When Nd2Co6Ni6Ge8H (P3m1) (no spin) is calculated with DFT-r2SCAN, the mean atomic volume is 13.1 Å3/atom.
When MgZn7O8 (P3m1, no. 156) is calculated with DFT-r2SCAN, the mean atomic volume is 11.8 Å3/atom.
When Sr4Nb5O15 (C2/m) is calculated with DFT-r2SCAN, the mean atomic volume is 13.4 Å3/atom.
We ran r²SCAN+rVV10 on Pa3Sb4 (I-43d, no. 220) and found that its mean atomic volume is 27.4 Å3/atom.
We ran r²SCAN+rVV10 on Bi3SbS6 (P21/m, no. 11) and found that its mean atomic volume is 26.0 Å3/atom.
We ran r²SCAN+U on Tm3CrO6 (R-3, no. 148) and found that its mean atomic volume is 12.8 Å3/atom.
We ran DFT-r2SCAN on Sc2NbB6 (P6/mmm, no. 191) and found that its mean atomic volume is 9.6 Å3/atom.
When Nb48InSi15 (P1, no. 1) is calculated with DFT-r2SCAN, the mean atomic volume is 17.2 Å3/atom.
We ran r²SCAN+U+rVV10 on YCr(BO3)2 (R-3) and found that its mean atomic volume is 10.1 Å3/atom.
When SrZnPF (P4/nmm) is calculated with r²SCAN+rVV10, the mean atomic volume is 17.9 Å3/atom. In experiments on it, the volume is 18.31 Å³/atom (diffraction).
We ran DFT-r2SCAN on Zn15IrO12S4 (Cm) and found that its mean atomic volume is 13.6 Å3/atom.
When ZrTaC (C2/m) is calculated with DFT-r2SCAN, the mean atomic volume is 15.4 Å3/atom.